Calculated properties

Task: estimate the PBEsol result for tetragonal Al1 In1 S4 Sr1 (P4/nbm).
Answer: cell volume per atom 24.6 Å³ per atom

Task: estimate the HSE06 result for Mg2ZnHgTe4 (Amm2).
Answer: cell volume per atom 32.9 Å³ per atom

Task: estimate the CHGNet 0.3.0 (machine-learned potential) result for tetragonal Mn1 Ni2 Pt1 (P4/mmm) (under 2.5 GPa).
Answer: cell volume per atom 12.4 Å³ per atom

Measurements on unstrained Ni2 Np1 (Fd-3m) find a volume of 14.90 Å³/atom (diffraction).
Q: What does PET-OMat-S (machine-learned potential) give for rhombohedral Ni2 Np1 (R-3m) (+0.5% [0001] uniaxial strain)?
A: The cell volume per atom is 14.4 Å³ per atom.

In the lab, Cs2KAgF6 (Fm-3m) shows a volume of 19.31 Å³/atom (diffraction).
Task: estimate the r2SCAN result for elpasolite-type Cs2KAgF6.
Answer: cell volume per atom 19.5 Å³ per atom

Task: estimate the PET-OMat-S (machine-learned potential) result for cubic Ca6 Cr2 O1 (Fm-3m) (remark: not the ground state).
Answer: cell volume per atom 28.9 Å³ per atom

Q: What does PBEsol give for MgAg2MnO4 (P2/m) (-0.75% biaxial strain in the (001) plane)?
A: The cell volume per atom is 11.5 Å³ per atom.

Experimentally, unstrained As2 Mo1 (C2) has a volume of 16.77 Å³/atom (diffraction).
Q: What does PBEsol give for orthorhombic As2 Mo1 (Cmc21) ((001) biaxial strain, ε = -1%)?
A: The cell volume per atom is 16.5 Å³ per atom.

Task: estimate the r2SCAN result for tetragonal O4 Ti1 V1 (I-4m2).
Answer: cell volume per atom 11.1 Å³ per atom

Q: What does r2SCAN give for tetragonal Cu1 Ga3 Y2 Zn4 (P-4m2)?
A: The cell volume per atom is 17.6 Å³ per atom.

Q: What does r2SCAN give for rhombohedral B2 Ga1 O6 Sc1 (R-3)?
A: The cell volume per atom is 9.3 Å³ per atom.

Task: estimate the SOGGA result for rhombohedral Cu1 O3 Pr1 (R-3c).
Answer: cell volume per atom 11.0 Å³ per atom

Q: What does r2SCAN give for monoclinic K1 O6 Rb1 (C2/m)?
A: The cell volume per atom is 16.9 Å³ per atom.

Experimentally, C2H7N3O2 (P-1) at ambient pressure has a volume of 7.98 Å³/atom (293 K, diffraction).
Task: estimate the rVV10 result for C2H7N3O2 (P-1) (at 4 GPa).
Answer: cell volume per atom 7.0 Å³ per atom

When Nb2 P1 (Pmma) is measured, the volume is 15.89 Å³/atom (diffraction).
Task: estimate the PBEsol result for orthorhombic Nb2 P1 (Pnma).
Answer: cell volume per atom 15.5 Å³ per atom

Q: What does r2SCAN give for monoclinic In3 La2 Te6 Y1 (C2/m)?
A: The cell volume per atom is 36.3 Å³ per atom.

Task: estimate the PBEsol result for orthorhombic Pt1 Ru4 (Immm).
Answer: cell volume per atom 13.7 Å³ per atom

Task: estimate the EAM (force field) result for FeCo6Pd (Pmm2).
Answer: cell volume per atom 11.7 Å³ per atom

Experimentally, Bi2 Te3 (R-3m) at ambient pressure has a volume of 33.87 Å³/atom (diffraction).
Q: What does PBEsol give for rhombohedral Bi2 Te3 (R-3m) (under 1 GPa)?
A: The cell volume per atom is 31.7 Å³ per atom.

Q: What does MACE-MPA-0 (machine-learned potential) give for Y2Pt3PdAl2 (P3m1) (-1% uniaxial strain along [0001])?
A: The cell volume per atom is 19.1 Å³ per atom.

Q: What does PET-OMAD-S (machine-learned potential) give for monoclinic Ge2 Nb1 Si2 W1 (C2/m) (under 10 GPa)?
A: The cell volume per atom is 13.9 Å³ per atom.

Task: estimate the r2SCAN result for tetragonal O6 Pb1 Sn2 Zr1 (P4mm) (under 2.5 GPa).
Answer: cell volume per atom 13.9 Å³ per atom

Q: What does PET-OMat-S (machine-learned potential) give for tetragonal Al1 C1 N2 Ti2 (I4mm) (under 8 GPa)?
A: The cell volume per atom is 9.2 Å³ per atom.

Task: estimate the MACE-MPA-0 (machine-learned potential) result for Sr2HfSnO6 (C2/m).
Answer: cell volume per atom 13.8 Å³ per atom